{"formula": "open-framework silicon (Si24)", "xc": "r²SCAN+rVV10", "remark": "doubtful", "VRH shear modulus G [GPa]": 51.43, "isotropic Young's modulus in the Voigt–Reuss–Hill (VRH) scheme [GPa]": 128.6, "VRH Poisson's ratio": 0.250, "Vickers hardness HV from an empirical formula [GPa]": 7.767, "aggregate compressional wave velocity VP [km s⁻¹]": 8.455, "transverse wave speed cT in a polycrystalline solid [km s⁻¹]": 4.879, "experimental value": "Si (Fd-3m): shear modulus 66.6 GPa (isotropic aggregate from single-crystal data), Young's modulus 160 GPa (roughly), Poisson's ratio 0.279, Vickers hardness 11.7 GPa (175 g load), longitudinal speed of sound 8.95 km/s (298 K, isotropic average from elastic moduli), transverse speed of sound 5.35 km/s (298 K, isotropic average from elastic moduli)"}
{"formula": "Se2Te3Zn5", "sg": "R3m, #160", "xc": "Stillinger-Weber (force field)", "volume [Å³/atom]": 26.1}
{"formula": "CdMnSe2", "sg": "Pm, #6", "case": "+1% biaxial strain in the (100) plane", "xc": "GGA-PBEsol", "volume [Å³/atom]": 26.0}
{"formula": "PtCu3Al8", "sg": "C222", "xc": "GGA-PBE", "density of states within about 0.4 eV of the Fermi energy [states/eV per atom]": 0.377}
{"formula": "zinc-blende CuCl", "sg": "F-43m", "case": "+4.5% uniaxial strain along [110]", "xc": "r²SCAN", "theoretical energy band gap [eV]": 0.89, "experimental value": "unstrained CuCl (F-43m): band gap 3.5 eV (direct, approximate)"}
{"formula": "FeMnNi5Pt", "sg": "Amm2, #38", "xc": "GGA-PBE", "unit cell dimension a [angstrom]": 3.618, "cell length b [angstrom]": 7.272, "c lattice constant [angstrom]": 7.278, "ρ [g cm⁻³]": 10.39, "average distance from each atom to its closest neighbor [angstrom]": 2.507}
{"formula": "S3SeSnTi", "sg": "P3m1, #156", "case": "-3% biaxial strain in the (0001) plane", "xc": "LDA", "theoretical energy band gap [eV]": 0.00}
{"formula": "Ba2O9SrTi3", "sg": "Pm, #6", "case": "+1.2% biaxial strain in the (001) plane", "xc": "GGA-PBEsol", "conduction-band effective mass [mₑ]": 0.59}
{"formula": "AlCo2Ir", "sg": "P4/mmm, #123", "xc": "BLYP", "magnetic moment [μ_B/atom]": 0.62}
{"formula": "low quartz (silica)", "xc": "mBJ", "theoretical energy band gap [eV]": 8.39, "experimental value": "optical gap 8.5 eV (the onset of absorption, not the exciton's peak, at 80 K, by optical absorption, on a single crystal)"}
{"formula": "CoFe2Pd", "sg": "P4/mmm, #123", "case": "-1.2% biaxial strain in the (001) plane", "xc": "GGA-PBE", "volume [Å³/atom]": 12.6}
{"formula": "Na4LiF5", "sg": "I4/mmm", "xc": "PET-MAD-S 1.6 (machine-learned potential)", "volume [Å³/atom]": 11.5}